Mn2CoAu (space group P4/mmm), (110) surface, 4.2 Å film / PBEsol (remark: not the ground state) / E_vac − E_F 4.65 eV
CdIn3 (space group P63/mmc, no. 194), (0001) surface, film 5.4 angstroms in thickness / PBE / mean distance to the closest neighbouring atom 3.293 angstrom / slab thickness between the outermost nuclei 2.877 angstrom / shortest nearest-neighbor distance 3.276 angstrom
HfZrGe2O8 (space group I-4, no. 82), F_O defect (site 1 of 2), site fraction 1/16 / PBEsol / length of lattice vector a 4.936 angstrom / c 10.47 angstrom / average distance from the impurity site to its closest neighbour 2.078 angstrom / atomic volume change ΔΩ/Ω_0 2.354 %
fcc Pd, (001) surface, film 15.5 angstroms in thickness / rSCAN (remark: doubtful: it includes the strain energy of another functional's geometry) / surface formation energy 1.68 J/m² [experimental value: Pd (fcc, Fm-3m): mean surface energy = 2.1 J/m²]
Au3Ag (space group C2/m, no. 12) / PW91 / D(E) averaged from about 0.2 eV below to about 0.2 eV above E_F 0.242 states/eV per atom / average v_F 12.53 10⁵ m/s
AgCu3O2 (space group R-3m, no. 166) / MACE-MPA-0 (machine-learned potential) / heat of formation -0.44 eV/atom
GaAl3N2P2 (space group Pm, no. 6), Sb_P defect (next to 2 Al and 2 Ga), site fraction 1/8 / HSE06@PBE / calculated max. energy gap near E_F 0.921 eV / calculated energy separation between the highest filled and lowest empty states 0.921 eV
CdMnTe2 (space group Cmmm, no. 65), I_Te defect (next to 4 Cd and 2 Mn), site fraction 1/16 / PBE / substitution energy -0.46 eV
ordered Zr0.5Ti0.5Si2 (space group F222, no. 22), (110) surface, film 8.5 angstroms in thickness / PBE (remark: doubtful: it includes the strain energy of another functional's geometry) / surface formation energy 2.09 J/m²
2H-GaS, 2D slab, 2L / PBE+D3(BJ) / energy of cleavage 0.29 J/m²
ordered Sb2Se1.5Te1.5 (space group Pmn21, no. 31), 2D slab, 1-layer slab / PBE+D3(BJ) / mean distance to the closest neighbouring atom 2.776 angstrom / out-of-plane distance between the outermost atoms 11.83 angstrom / length of lattice vector a 4.107 angstrom / length of lattice vector b 11.46 angstrom
LiOsO3 (space group R-3c, no. 167), Bi_Os defect, site fraction 1/8 / PET-OMAD-S (machine-learned potential) / substitution energy 0.94 eV
CoAl4 (space group R-3m, no. 166), (10-11) surface, film 4.9 angstroms in thickness / PW91 / E_vac − E_F 4.00 eV
TaMoC2 (space group P-6m2, no. 187), neutral H_i defect, supercell of 36 atoms / LDA / D(E) averaged from about 0.4 eV below to about 0.4 eV above E_F 0.480 states/eV per atom
In2GaAsSb2 (space group Imm2, no. 44), (010) surface, film 6.6 angstroms in thickness / MACE-MPA-0 (machine-learned potential) / surface formation energy 0.39 J/m²
SnPtSe4, sheet / r²SCAN / length of lattice vector a 3.773 angstrom / length of lattice vector b 6.520 angstrom / mean distance to the closest neighbouring atom 2.554 angstrom / out-of-plane distance between the outermost atoms 3.000 angstrom / avg. distance from Se to its 3 NNs 2.613 angstrom
ordered ZrSi0.5Ge0.5 (space group Pmn21, no. 31) / PBEsol / heat of formation -0.96 eV/atom
Nb4W2Ta3Mo (space group Amm2, no. 38) / PET-OMat-S (machine-learned potential) / mean atomic volume 17.5 A^3/atom
Zr2Al (space group I4/mcm, no. 140), neutral N_i defect, supercell of 24 atoms / PBEsol / D(E) averaged from about 0.4 eV below to about 0.4 eV above E_F 0.954 states/eV per atom
B1 LiBr, (001) surface, film 8.1 angstroms in thickness / PBEsol / mean distance to the closest neighbouring atom 2.642 angstrom / slab thickness between the outermost nuclei 5.515 angstrom / shortest nearest-neighbor distance 2.575 angstrom
RuIr (space group P4/mmm), (110) surface, 5.7 Å film / PBE / surface formation energy 3.09 J/m²
PtCoCu6 (space group P4/mmm) / revPBE / net magnetization 0.19 μB/atom
h-BN-type MgO, (10-10) surface, film 12.2 angstroms in thickness / PBE / CBM depth below vacuum 2.21 eV [experimental value: MgO (rocksalt, Fm-3m): electron affinity = 0.85 eV (300 K)]
MnFe2NiB2 (space group Fmm2), Cu substituting for Mn, 1 in 6 / SevenNet-0 (machine-learned potential) / substitution energy 0.70 eV
NbGe2 (space group P3212, no. 153), neutral Ge_Nb defect, 27-atom supercell, Ge-rich conditions / PBE / E_f 2.37 eV
ordered Hf0.5Zr0.5S2 (space group P2/m, no. 10), 2D slab, 3L / PBE+D3(BJ) / energy of cleavage 0.42 J/m²
PtGe2 (space group Pnnm, no. 58), (001) surface, film 7.3 angstroms in thickness / r²SCAN / E_vac − E_F 4.66 eV
Si4CGe3 (space group Pm, no. 6), S_C defect (site 2 of 2), site fraction 1/4 / LDA / largest single-site spin moment (m_max) 0.000 μ_B
TiSi, (110) slab, ~7 Å thick, outermost Si replaced by Ge / LDA / calculated band gap 0.00 eV
ordered GaTe0.25Se0.75 (space group P3m1, no. 156), neutral Te_Se defect (site 3 of 3), vs. pure elements, 32 atoms/cell / PBE+D3(BJ) / E_f 0.55 eV
phenacite-type Ge3N4 / PBE / orientationally averaged electronic relative permittivity ε_r,∞ 5.259 / static refractive index n(0) averaged over directions 2.293 [experimental value: Ge3N4 (Fd-3m): refractive index = 2.4 (Brillouin scattering combined with laser ultrasonics)]
Ca2CuAl7 (space group Cmm2, no. 35) / r²SCAN / D(E) averaged from about 0.4 eV below to about 0.4 eV above E_F 0.235 states/eV per atom